Computed values

spinel cadmium indium oxide (space group Fd-3m) (-2.4% biaxial strain in the (111) plane) was studied in r²SCAN+rVV10, where its strain energy equals 12.47 meV atom⁻¹ and its avg. in-plane stress (+ = tension) equals -6.146 GPa. Within MACE-MPA-0 (machine-learned potential), Ba2MnTeO6 (space group Fm-3m) (+0.75% biaxial strain in the (001) plane) (remark: not the ground state; without LO-TO splitting) is found to have a maximum zone-center phonon frequency (no LO-TO splitting) of 662 cm⁻¹. Al1 Si3 Y2 (space group Imm2) was studied in r²SCAN, where its computed energy gap equals 0.00 eV. Ba1 Pd1 Te2 (space group I-4m2) was studied in r²SCAN, where its mean density of states in a window of roughly ±0.2 eV centred on E<sub>F</sub> equals 0.396 states/eV per atom, its mean carrier speed at the Fermi energy equals 4.794 10⁵ m/s, its G<sub>VRH</sub> equals 20.75 GPa, its Hill Young's modulus E<sub>H</sub> equals 54.84 GPa, its elastic modulus C<sub>11</sub> equals 85.47 GPa and its elastic modulus C<sub>12</sub> equals 32.68 GPa. C1 In1 Ti2 Y1 (space group P4/mmm) was studied in LDA, where its mean density of states in a window of roughly ±0.2 eV centred on E<sub>F</sub> equals 0.809 states/eV per atom. Al2 As1 In2 Sb3 (space group Pmm2) was studied in rev-vdW-DF2, where its computed minimum direct band gap equals 0.232 eV. Within PBEsol+D3, La1 Li1 Te2 (space group R-3m) is found to have a lowest q = 0 optical phonon frequency ν<sub>opt</sub> (minus sign if imaginary) of 99.13 cm⁻¹. Ba2LaTaO6 (space group R-3) was studied in GW (G₀W₀@HSE06), where its computed energy gap equals 5.61 eV. Pb5 S4 Se2 Sn1 (space group P-3m1) (+2.4% biaxial strain in the (11-20) plane) was studied in LC-ωPBE, where its computed minimum direct band gap equals 4.439 eV, its strain energy equals 9.933 meV atom⁻¹ and its avg. in-plane stress (+ = tension) equals 2.295 GPa. Within rMS-RPBEl, YAlO<sub>3</sub> (yttrium monoaluminate) (space group Pnma) (+2.4% uniaxial strain along [100]) is found to have a volume of 10.6 Å^3/atom. In the lab, unstrained YAlO3 (P63/mmc) shows a volume of 12.34 Å³/atom (diffraction). AuAsO4 (space group I-4) was studied in PBEsol, where its compression modulus equals 52 GPa. C2 N2 Ti7 Zr1 (space group Imm2) was studied in LAK (remark: doubtful: it includes the strain energy of another functional's geometry), where its heat of formation equals -1.01 eV atom⁻¹.